Within r2SCAN, Re3C (Cmcm) (lattice fixed to that of Re3B) is found to have a density of states within about 0.2 eV of the Fermi level of 0.407 states/eV per atom.

Within r2SCAN, ordered Ge0.125Si0.875C (Pm) is found to have a hole mass (harmonic mean over directions) of 0.674 m_e.

Within PBE, MnSb2FeO6 (R3) is found to have a lattice constant a of 5.639 Å, a lattice constant c of 14.32 Å, a density of 5.689 g/cm³ and a mean distance to the nearest neighbour of 1.955 Å.

rutile magnesium fluoride (under biaxial strain of -1.6% in the (001) plane) was studied in GW (G0W0 from PBE), where its calculated smallest direct gap equals 11.27 eV. Experiment gives unstrained MgF2 (P42/mnm) a band gap of 12.2 eV.

Within PBEsol, ordered Mg0.4Zn0.6O (R3m) is found to have a hole mass (harmonic mean over directions) of 0.792 m_e.

vanadium nitride (P6_3/mmc) was studied in PBEsol, where its volume equals 8 Å³/atom. When VN (Fm-3m) is measured, the volume is 8.79 Å³/atom (diffraction).

Ti2ZrHfO8 (C222) (under biaxial strain of +1% in the (100) plane) was studied in vdW-DF, where its calculated smallest direct gap equals 2.125 eV.

MgCdZn2O4 (Cm) was studied in PBEsol, where its formation energy equals -1.7 eV/atom.

ZrSn3S4Se4 (P-3m1) was studied in rev-vdW-DF2, where its calculated smallest direct gap equals 0.873 eV.

GaP (P63mc) (on the lattice of InP) was studied in MACE-MPA-0 (machine-learned potential), where its elastic constant C44 equals 27.77 GPa, its Poisson's ratio (Hill average) equals -0.001, its longitudinal speed of sound in a polycrystal equals 4.227 km/s, its transverse speed of sound in a polycrystal equals 2.991 km/s and its elastic Debye temperature equals 323.1 K. In the lab, unstrained GaP (F-43m) shows a Poisson's ratio of 0.244 (isotropic average of measured elastic constants), a longitudinal speed of sound of 6.32 km/s (298 K), a transverse speed of sound of 3.75 km/s and a Debye temperature of 446 K (300 K).

ordered Mg0.75Zn0.25O (Pm-3m) (under biaxial strain of +2% in the (001) plane) was studied in GW (G0W0 from PBE), where its calculated smallest direct gap equals 4.852 eV.

CuAuO2 (P-3m1) was studied in PBEsol+D3 (remark: doubtful: it includes the strain energy of another functional's geometry), where its formation energy equals 0.0 eV/atom.

CuPt (Pm-3m) (under 12 GPa) was studied in PBE, where its volume equals 13 Å³/atom.

Within HSE06@PBE, anti-CdCl2-type cesium oxide ((0001) biaxial strain, ε∥ = -3.6%, ε⊥ = 0) is found to have a calculated band gap of 2.6 eV. As measured, unstrained Cs2O (R-3m) has a band gap of 2.0 eV.

cubic BaTiO3 (Pm-3m) (at 4 GPa, started as Imma) was studied in rigid-ion Morse (force field), where its bulk modulus equals 181 GPa. Measurements on BaTiO3 (cubic perovskite, Pm-3m) at ambient pressure find a bulk modulus of 200 GPa.

WTiC (P3m1) was studied in PBEsol (remark: without LO-TO splitting), where its highest zone-center phonon frequency equals 689 cm-1.

Within LDA, YPtZn (I4mm) is found to have a calculated band gap of 0.0 eV.

ordered Sn0.5Si0.5S2 (I-4) was studied in PBE, where its hole mass (harmonic mean over directions) equals 0.803 m_e.

Within PBEsol, ordered MgTe0.5Se0.5 (P-6m2) is found to have a volume of 23 Å³/atom.

Within PBEsol, PbGeTi2O6 (P4/mmm) (under 5 GPa) is found to have a lattice constant a of 3.851 Å, a lattice constant c of 7.691 Å, a density of 6.866 g/cm³, a mean distance to the nearest neighbour of 2.071 Å, a shortest distance from Pb to its first shell of neighbours of 2.723 Å and a longest distance from Pb to its first shell of neighbours of 2.770 Å.

Within PBE, AgCo (P6_3/mmc) is found to have a calculated band gap of 0.0 eV.

TiMoC2 (R-3m) was studied in r2SCAN (remark: doubtful: it includes the strain energy of another functional's geometry), where its formation energy equals -0.6 eV/atom.

Within PET-MAD-S 1.6 (machine-learned potential), ordered W0.5Mo0.5Si2 (C2/m) (+3% [001] uniaxial strain) is found to have an energy relative to the unstrained cell of 12.00 meV/atom and a uniaxial stress, positive in tension of 9.425 GPa.

Within PBE, ordered Sc0.5In0.5N (Imma) is found to have a formation energy of -0.7 eV/atom.